Computed values

Formula  Symmetry  Functional  Remark  Result  measured
P63/mmc Co(0001) on P3121 AlPO4(0001)  -  r2SCAN+rVV10 with HSE06 band edges  this method failed a lab check: a barrier's change between two metals on one substrate  electron barrier 2.94 eV; hole barrier 4.91 eV  -
Fm-3m YH2(111) on F-43m SiGe(110)  -  r2SCAN+rVV10 with HSE06 band edges  this method failed a lab check: a barrier's change between two metals on one substrate  electron barrier 0.959 eV; hole barrier 0.0495 eV  -
interface between BaGe$_6$ and Si (110)  -  DFT-r2SCAN  -  interface energy 0.407 J/m²  -
HfN (100) contact to 1L-WSe$_2$  -  r2SCAN+rVV10 with HSE06 band edges  this method failed a lab check: a barrier's change between two contacts, against spectra  electron barrier 0.494 eV; hole barrier 1.26 eV  -
ZrTe (10$\bar{1}$0) on cubic ZnS (100)  -  r2SCAN+rVV10  -  shortest distance across 2.98 Å; interface dipole -0.648 eV  -
NaMgF$_3$ (010)/BaO$_2$ (001) stack  -  r2SCAN+rVV10 with HSE06 band edges  -  valence offset (film less substrate) -3.66 eV; conduction offset (film less substrate) 2.09 eV  -
Ta$_3$N  #15  DFT-r2SCAN  -  net moment 0.0 μB per atom  -
interface of Cd$_{0.5625}$Zn$_{0.4375}$Se with Hg$_{0.1875}$Cd$_{0.6875}$Mg$_{0.125}$S$_{0.875}$Se$_{0.125}$ on a (001) InP substrate  -  HSE06+SOC  -  electron barrier from the first layer into the second -0.267 eV; hole barrier from the first layer into the second 0.407 eV; theoretical first layer's gap 1.68 eV; theoretical second layer's gap 1.82 eV  -
Ta(110) on LiTaO3(10−10) (lithium niobate structure)  -  r2SCAN+rVV10  this method failed a lab check: a work of adhesion's change between two substrates  work of separation 2.23 J/m²; work of adhesion (at most twice the metal's surface energy) 2.23 J/m²; contact angle 103 degrees  -
Fm-3m Cu(100) on P42/mnm SnO2(100)  -  r2SCAN+rVV10  this method failed a lab check: work of separation  work of separation 1.41 J/m²  -
TaB  #194  DFT-r2SCAN  -  volume 12 Å³ per atom  TaB (Cmcm): volume = 11.21 Å³/atom (diffraction)
TiAl (101) in contact with MgAl$_2$O$_4$ (001)  -  r2SCAN+rVV10 with HSE06 band edges  -  electron barrier 2.57 eV  -
Fm-3m Pb(110) on P42/mnm GeO2(110)  -  r2SCAN+rVV10  -  shortest distance across 2.34 Å; interface dipole -2.19 eV  -
SiH/HfNBr vdW heterojunction  -  HSE06 with r2SCAN's spin-orbit shift  -  theoretical lower sheet's gap 2.97 eV; theoretical upper sheet's gap 2.91 eV  -
CrTi on a ZrO$_2$ substrate  -  DFT-r2SCAN  a learned potential made the glass; this method failed a lab check: effective work function on HfO₂  effective work function 3.78 eV  -
PtCoFeMn  #216  DFT-r2SCAN  -  volume 13 Å³ per atom  -
CuS$_2$ (110) on K$_2$Te (110)  -  r2SCAN+rVV10  -  shortest distance across 2.65 Å; interface dipole 1.70 eV  -
Nb6Ga3N2  P-31m  DFT-r2SCAN  -  shear modulus 42 GPa; Young's modulus 118 GPa  -
hexagonal GaN (11$\bar{2}$0) on K$_3$P (10$\bar{1}$0)  -  r2SCAN+rVV10  -  work of separation 0.763 J/m²; shortest distance across 2.43 Å; interface dipole 2.22 eV  -
interface of In$_{0.5}$Al$_{0.1875}$Ga$_{0.3125}$As with GaSb$_{0.125}$As$_{0.875}$ on a (001) InP substrate  -  HSE06+SOC  -  electron barrier from the first layer into the second -0.00838 eV; hole barrier from the first layer into the second -0.353 eV; theoretical first layer's gap 0.931 eV; theoretical second layer's gap 0.569 eV  -
Fm-3m Pt(111) on P-6m2 WC(10-10)  -  r2SCAN+rVV10  -  work of separation 4.69 J/m²; shortest distance across 1.99 Å; contact potential 0.331 eV  -
LuS (100) on MgO (100)  -  r2SCAN+rVV10  -  shortest distance across 2.32 Å; interface dipole 0.901 eV  -
Cmcm ScGe(001) on Fm-3m MgO(100)  -  r2SCAN+rVV10 with HSE06 band edges  this method failed a lab check: a barrier's change between two metals on one substrate  electron barrier 2.56 eV; hole barrier 4.13 eV  -
NbC (100) contact to 1L-InSe  -  r2SCAN+rVV10 with HSE06 band edges  this method failed a lab check: a barrier's change between two contacts, against spectra  electron barrier -0.0138 eV; hole barrier 2.43 eV  -